DFT-PBE run on Ca8BiSb3O2 (space group No. 38) finished: V/N = 26.3 Å3/atom
DFT-PBEsol run on zincblende cadmium telluride (space group No. 216) finished: V/N = 34.4 Å3/atom; vs experiment: volume = 34.01 Å³/atom (diffraction)
PBE+D3(BJ) run on SnPtSe4 (space group C2/m) finished: V/N = 22.9 Å3/atom
EAM (force field) run on bcc tantalum finished: V/N = 18.0 Å3/atom; vs experiment: volume = 18.01 Å³/atom (diffraction)
DFT-PBE run on CuAu-ordered Ga2SbAs finished: V/N = 26.8 Å3/atom
MACE-MPA-0 (machine-learned potential) run on Fe2SeTe (space group No. 59) finished: V/N = 17.3 Å3/atom
DFT-PBEsol run on YSc2Al3N6 (space group No. 10) finished: V/N = 10.8 Å3/atom
PET-OMat-S (machine-learned potential) run on Ni2GeSi (space group No. 4) finished: V/N = 12.3 Å3/atom
PET-OMat-S (machine-learned potential) run on ZrTi3S8 (space group No. 65) finished: V/N = 20.7 Å3/atom
PET-MAD-S 1.6 (machine-learned potential) run on FeB-type YPt (space group Pnma) finished: V/N = 22.0 Å3/atom
DFT-PBEsol run on Sn2STe (space group No. 166) finished: V/N = 26.9 Å3/atom
DFT-PBE run on Mo (space group Im-3m) finished: V/N = 15.8 Å3/atom; vs experiment: volume = 15.58 Å³/atom (diffraction)
MACE-MPA-0 (machine-learned potential) run on GaPO4 (space group C2221) finished: V/N = 15.5 Å3/atom; vs experiment: volume = 13.89 Å³/atom (diffraction)
LDA+U run on Pb2HfTiO6 (space group No. 123) finished: V/N = 12.7 Å3/atom
MACE-MPA-0 (machine-learned potential) run on SrLa3Si8 (space group No. 21) finished: V/N = 21.7 Å3/atom
PET-MAD-S 1.6+D3(BJ) (machine-learned potential) run on Al4As3Sb (space group R3m) finished: V/N = 24.1 Å3/atom
RPBE run on LuYIr6B2C2 (space group No. 187) finished: V/N = 13.5 Å3/atom
DFT-r2SCAN run on millerite (NiS) (space group R3m) finished: V/N = 13.6 Å3/atom; vs experiment: volume = 13.96 Å³/atom (diffraction)
PET-OMAD-S (machine-learned potential) run on Ba6N2BiSb (space group P-6m2) finished: V/N = 32.7 Å3/atom
DFT-PBEsol run on ScAlGa2O6 (space group No. 146) finished: V/N = 9.8 Å3/atom
PET-OMat-S+D3(BJ) (machine-learned potential) run on Ga6P3Sb2As (space group No. 5) finished: V/N = 23.3 Å3/atom
DFT-PBE run on Co3Au (space group Pm-3m) finished: V/N = 12.7 Å3/atom
DFT-PBEsol run on Na3Y2InS6 (space group No. 12) finished: V/N = 21.7 Å3/atom
DFT-PBEsol run on ScAlO3 (scandium aluminate) (space group No. 74) finished: V/N = 9.5 Å3/atom; vs experiment: ScAlO3 (Pnma): volume = 9.30 Å³/atom (293 K, diffraction)
PET-MAD-S 1.6 (machine-learned potential) run on InPtZn (space group No. 74) finished: V/N = 17.0 Å3/atom
PET-OMAD-S (machine-learned potential) run on Lu2AlGaB8 (space group Amm2) finished: V/N = 9.7 Å3/atom
DFT-PBE run on Mo2CoS4 (space group C2/m) finished: V/N = 15.2 Å3/atom; vs experiment: volume = 15.82 Å³/atom (diffraction)
PBE+D3(BJ) run on VSnS4 (space group No. 12) finished: V/N = 19.5 Å3/atom
MACE-MPA-0 (machine-learned potential) run on RuCo2NiSi8 (space group Cm) finished: V/N = 13.6 Å3/atom
DFT-PBE run on Cs2MnH5F (space group No. 107) finished: V/N = 21.0 Å3/atom
DFT-PBE run on Hg3Zn3Se3Te2S (space group P31m) finished: V/N = 28.2 Å3/atom
DFT-PBEsol run on Hf4Al2CN (space group P-3m1) finished: V/N = 15.8 Å3/atom